Crystal; Symmetry; System; Method; Remark; Result; measured
Fe₉Pt₂Pd; P4/mmm, no. 123; -; PW91; -; "density of states within about 0.4 eV of the Fermi energy 1.101 states/eV per atom; spin polarization near the Fermi level -54.79 %; largest local magnetic moment (spin contribution) 2.699 Bohr magnetons"; -
ordered W₀.₅Mo₀.₅S₂; -; isolated sheet, +1% equibiaxial in-plane strain; Stillinger-Weber (force field); -; lowest optical phonon frequency at Γ (imaginary shown as negative) 140.8 cm^-1; -
Ti4PdPt3Si4; P-43m; -; PBEsol; -; formation energy per atom -0.9 eV/atom; -
zinc-blende aluminium phosphide; F-43m, no. 216; uniaxially strained by +3% along [001], zero transverse strain; LAK; -; "elastic strain energy 8.168 meV per atom; σ (uniaxial, tension positive) 4.182 GPa"; -
boron nitride (BN); -; isolated sheet; HSEsol; -; theoretical E_g (direct) 6.065 eV; -
LaYAl₂O₆; Imm2, no. 44; -; PBE; -; "lowest optical phonon frequency at Γ (imaginary shown as negative) 18.38 cm^-1; ε_∞ (isotropic average) 4.443; orientationally averaged refractive index in the long-wavelength limit 2.108"; -
RuSiS₄; Cmmm, no. 65; -; PET-OMat-S (machine-learned potential); without LO-TO splitting; ω_max(Γ) 432 cm^-1; -
KLaTi₂O₆; Amm2, no. 38; +1% strain applied along the [001] axis; PBE; -; "unit-cell parameter a 7.834 Å; cell length b 5.590 Å; c 5.661 Å; volumetric mass density 4.953 g/cm3; avg. NN distance r_NN 2.060 Å; minimum first-shell coordination distance d_min of Ti 1.886 Å"; -
InGaO₃; R-3, no. 148; biaxial ε_∥ = +1%, (0001) plane; PBE; -; "unit-cell parameter a 5.351 Å; c 14.19 Å; volumetric mass density 6.588 g/cm3; avg. NN distance r_NN 2.021 Å; minimum first-shell coordination distance d_min of O 1.991 Å; largest O–ligand distance in the first coordination shell 2.311 Å"; -
lithia (Li₂O); Fm-3m, no. 225; biaxial ε_∥ = -0.8%, (111) plane; PBEsol; without LO-TO splitting; ω_max(Γ) 546 cm^-1; unstrained Li2O (antifluorite, Fm-3m): highest zone-centre phonon 520 cm⁻¹ (powder, Raman spectroscopy)
HfWO₅; I4mm, no. 107; -; PBEsol; -; V/N 19 Å³/atom; -
sodium tetrabromogallate (NaGaBr₄); Cmcm, no. 63; -; LDA; -; V/N 31 Å³/atom; -
ordered Sc₀.₃₇₅In₀.₂₅Al₀.₃₇₅N; C2/m, no. 12; ordered, space group C2/m, 67% unlike pairs; PET-OMAD-S+D3(BJ) (machine-learned potential); -; energy difference ΔE with respect to the C2/m arrangement having 33% dissimilar-atom pairs 13.19 meV per atom; -
Rb2Fe3ZrF12; C2/m; -; PBE+U; -; formation energy per atom -3.1 eV/atom; -
cubic mercuric telluride; F-43m, no. 216; -; PBE; -; incompressibility 34 GPa; bulk modulus 47.5 GPa (zincblende, low-temperature limit)
Ba₂TiSnO₆; P4/mmm, no. 123; biaxial ε_∥ = -1.5%, (001) plane; PET-OMat-S (machine-learned potential); -; "elastic strain energy 5.894 meV per atom; average of the two in-plane principal stresses (tension taken as positive) -4.679 GPa"; -
tungsten mononitride (WN); P6₃/mmc, no. 194; -; LDA; -; "volumetric mass density 16.83 g/cm3; avg. NN distance r_NN 2.161 Å; unit-cell parameter a 2.809 Å; c 5.711 Å; shortest interatomic distance involving W 2.161 Å"; WN (phase not stated): density 15940 kg/m³, or 15.94 g/cm³
zinc-blende gallium(III) nitride; F-43m, no. 216; 4 GPa; PBE; without LO-TO splitting; ω_max(Γ) 531 cm^-1; GaN (F-43m) at ambient pressure: highest zone-centre phonon 552 cm⁻¹
ordered Sc₀.₅Al₀.₅N; P3m1, no. 156; fixed InAlN₂ cell; LDA; -; directionally averaged hole effective mass (harmonic mean) 2.645 m_0; -
KCu₂NbSe₄; Ama2, no. 40; 2 GPa; PBE; -; theoretical E_g (direct) 1.394 eV; -
ordered Mg₀.₁₂₅Hg₀.₃₇₅Zn₀.₅S; Pm, no. 6; -; SevenNet-0 (machine-learned potential); -; incompressibility 56 GPa; -
ScAl₃O₆; P-3m1, no. 164; 4 GPa; TPSS; -; m_e* 1.87 m_0; -
argutite (germanium oxide); -; -; PBE; without LO-TO splitting; ω_max(Γ) 787 cm^-1; highest zone-centre phonon 870 cm⁻¹ (rutile, single crystal, nonpolarized backscattering Raman)
CaMg₄Y; P-6m2, no. 187; biaxial ε_∥ = -0.8%, (0001) plane; r2SCAN; -; density of states within about 0.4 eV of the Fermi energy 0.716 states/eV per atom; -